Simulation summary

At the r2SCAN+rVV10 level, orthorhombic ZnSb (space group Pbca, #61) (-1% [100] uniaxial strain) shows a theoretical smallest direct gap of 0.719 eV.

According to GW (G0W0 from LDA), HgTe (space group P3221) has a theoretical smallest direct gap of 0.865 eV. Experiment gives HgTe (F-43m) a band gap of 0 eV (a semimetal, at an unstated temperature).

According to GGA-PBE, orthorhombic ordered Hf0.25Zr0.25Ti0.5O2 (space group C222, #21) ((100) biaxial strain, ε = +2%) has a theoretical smallest direct gap of 2.228 eV.

According to HSE06 hybrid DFT, metacinnabar (HgS) has a theoretical smallest direct gap of 0.433 eV. Measurements on HgS (F-43m) find an optical gap of 0.54 eV (film, absorption edge from transmission and reflection).

At the LDA (VWN) level, rhombohedral ordered LiTa0.5Nb0.5O3 (space group R-3, #148) shows a theoretical smallest direct gap of 2.876 eV.

According to GGA-PBE, GeTiO4 (space group P-421m) has a theoretical smallest direct gap of 1.460 eV.

According to HSE06@PBE, trigonal GeBi4Te7 (space group P-3m1, #164) (at 2 GPa) (remark: doubtful: the step to a band edge, which was taken from another method's bands, may not hold here) has a theoretical smallest direct gap of 0.584 eV. In experiments on GeBi4Te7 (P-3m1) at ambient pressure, the band gap is 0.21 eV (electrical resistivity).

At the PBEsol+D3 level, trigonal ordered TlAlS0.5Se1.5 (space group P3m1, #156) (-2.4% [1-100] uniaxial strain) shows a theoretical smallest direct gap of 0.582 eV.

At the HSE06@PBE level, wurtzite AlSb ((0001) in-plane biaxial strain of +2.4%, no out-of-plane cell relaxation) shows a theoretical smallest direct gap of 1.182 eV. As measured, unstrained AlSb (F-43m) has a smallest direct gap of 2.27 eV (300 K).

At the GGA-PBE level, trigonal ordered Cd0.5Mg0.5Te (space group P3m1, #156) shows a theoretical smallest direct gap of 1.271 eV.

At the vdW-DF level, layered Li2MnO3 (space group C2/m) (+3% biaxial strain in the (001) plane, other dimensions held) shows a theoretical smallest direct gap of 1.894 eV. In experiments on unstrained Li2MnO3 (C2/m), the band gap is 2.17 eV (powder, diffuse reflectance).

At the GGA-PBEsol level, trigonal ordered In0.5Ga0.5N (space group P3m1, #156) ((0001) biaxial strain, ε = +2%) shows a theoretical smallest direct gap of 0.288 eV. Measurements on In0.5Ga0.5N (alloy, wurtzite, P63mc) find a band gap of 1.75 eV (film, 295 K, optical absorption).

According to HSE03, ZrTiO4 (space group P21212) has a theoretical smallest direct gap of 3.963 eV. In experiments on ZrTiO4 (alloy, Pbcn), the band gap is 3.65 eV (diffuse reflectance at room temperature).

At the r2SCAN meta-GGA level, orthorhombic ordered Sn0.5Si0.5O2 (space group Cmmm, #65) (+1% [001] uniaxial strain) shows a theoretical smallest direct gap of 2.534 eV.

At the GGA-PBE level, MgO ((111) biaxial strain, ε = -1.2%) shows a theoretical smallest direct gap of 4.637 eV. As measured, unstrained MgO (Fm-3m) has a band gap of 7.83 eV.

At the HSE06 hybrid DFT level, monoclinic ThZr2O6 (space group C2/m, #12) (at the lattice parameters of ThTi2O6) shows a theoretical smallest direct gap of 6.377 eV.